Calculations on rhombohedral LaHBrI (#160) with rVV10 yield a mean atomic volume of 27.9 Å^3/atom.
Calculations on stannite SnCdCu<sub>2</sub>Se<sub>4</sub> (#121) (-2.4% (100) biaxial strain) with DFT (PBEsol) yield a mean atomic volume of 23.6 Å^3/atom. Measurements on unstrained SnCdCu2Se4 (I-42m) find a volume of 24.26 Å³/atom (diffraction).
Calculations on tetragonal Cu<sub>5</sub>Ag (#123) (under an applied pressure of 5 GPa) with HSE06 hybrid DFT yield a mean atomic volume of 12.5 Å^3/atom.
With HSE06 hybrid DFT, we obtain for monoclinic In<sub>3</sub>S<sub>2</sub> (#12) a mean atomic volume of 24.9 Å^3/atom.